{"compound": "tetragonal ReCo5Al4", "space_group": "P4/mmm", "method": "r²SCAN", "E_f [eV per atom]": -0.4}
{"compound": "hexagonal W3Fe2Si3(11-20) surface", "space_group": "P63/mcm", "method": "r²SCAN", "vacuum work function [eV]": 4.9}
{"compound": "monoclinic NaGdMgWO6", "space_group": "P21", "method": "r²SCAN", "net spin moment [Bohr magnetons per atom]": 0.0}
{"compound": "rhombohedral LaCrO3", "method": "r²SCAN", "atomic volume [Å3/atom]": 12, "measured": "volume = 11.79 Å³/atom (diffraction)"}
{"compound": "orthorhombic Ba5P4", "space_group": "Pnma", "method": "r2SCAN+rVV10", "static k value": 22}
{"compound": "tetragonal MnRh4In3(100) surface", "space_group": "P4/mmm", "method": "r2SCAN+rVV10", "surface energy γ [J/m2]": 1.9}
{"compound": "Sb5Se5S2", "space_group": "P1", "method": "r²SCAN", "E_f [eV per atom]": -0.2}
{"compound": "Pt3Si", "space_group": "Pnma", "system": "(031) surface", "method": "PBEsol", "vacuum work function [eV]": 5.3}
{"compound": "ScW7Mo24", "space_group": "Fm-3m", "system": "(111) surface", "method": "r²SCAN", "surface energy γ [J/m2]": 3.2}
{"compound": "tetragonal ZrCoBC", "space_group": "P4/nmm", "method": "r²SCAN", "remark": "the magnetic order is undecided", "largest atomic magnetic moment [Bohr magnetons]": 0.14, "magnetisation μ0M [T]": 0.03, "abs(P(EF)) [%]": 29, "E(lowest non-FM order) − E(FM) [meV per magnetic atom]": 1}
{"compound": "hexagonal MgNi6Si4(20-21) surface", "space_group": "P-6m2", "system": "without spin polarization", "method": "r²SCAN", "surface energy γ [J/m2]": 1.5}
{"compound": "triclinic Pt4Te3I4", "space_group": "P-1", "method": "HSE06+D3", "theoretical smallest valence-to-conduction band separation at the same k-point [eV]": 1.12, "bandgap calculated with spin–orbit coupling (SOC) [eV]": 0.92, "density [g/cm³]": 8.86, "E_hull (compound itself excluded from the hull) [meV per atom]": 69}
{"compound": "tetragonal NiRh2O4", "space_group": "I41md", "method": "r2SCAN+U", "atomic volume [Å3/atom]": 11}
{"compound": "monoclinic TiS3", "space_group": "P21/m", "system": "nitrogen interstitial (N_{i})", "method": "r2SCAN+rVV10, against HSE06's band edges", "donor ionization energy ΔED from the conduction band edge [eV]": 0.73, "acceptor level above the VBM [eV]": 0.56, "deepest defect transition level, from the nearer of the VBM and CBM [eV]": 0.52}
{"compound": "cubic PtSbTe(210) surface", "space_group": "P213", "method": "r²SCAN", "vacuum work function [eV]": 4.6}
{"compound": "rhombohedral Sr2Hf7O16", "space_group": "R-3", "method": "r²SCAN", "B0 [GPa]": 197}
{"compound": "LaIr2GaSi", "space_group": "P4/nmm", "method": "r²SCAN", "atomic volume [Å3/atom]": 18}
{"compound": "ZrTi2O6", "space_group": "P1", "method": "r²SCAN", "self-trapped hole level depth [eV]": 1.46, "self-trapping energy EST of a hole [eV]": 0.48}
{"compound": "hexagonal TiIrZn(21-30) surface", "space_group": "P63/mmc", "method": "r²SCAN", "surface energy γ [J/m2]": 1.9}
{"compound": "orthorhombic VSn2", "space_group": "Fddd", "method": "PBEsol", "net spin moment [Bohr magnetons per atom]": 0.0}
{"compound": "W2AlB2", "space_group": "P4/mbm", "method": "r²SCAN", "remark": "−1.42 eV on another face", "ΔE_NH3* (r2SCAN) [eV]": -1.17}
{"compound": "monoclinic AgNiPd2O6", "space_group": "C2/m", "system": "neutral oxygen vacancy (V_{O})", "method": "r²SCAN", "total magnetic moment difference (cell with one vacancy minus perfect cell) [Bohr magnetons]": 0.00}
{"compound": "orthorhombic MgFeCrO4", "space_group": "Imma", "method": "r2SCAN+U", "noncollinear (NCL) energy gain ΔE vs. the lowest collinear (CL) state [meV per magnetic atom]": 0.0, "energy gain of noncollinear order at fixed geometry [meV per magnetic atom]": 0.0, "stabilisation energy of non-coplanar magnetic order with respect to the lowest-energy planar or collinear order [meV per magnetic atom]": 0.0, "energy gain of the lowest magnetic state found (collinear or noncollinear) over the trial's own order [meV per magnetic atom]": 0.0, "net magnetic moment per magnetic atom with unconstrained spin directions [Bohr magnetons]": 1.00, "magnetization allowing for noncollinear spins [T]": 0.31}
{"compound": "orthorhombic HoPdGa4", "space_group": "Cmcm", "method": "r²SCAN", "atomic volume [Å3/atom]": 18}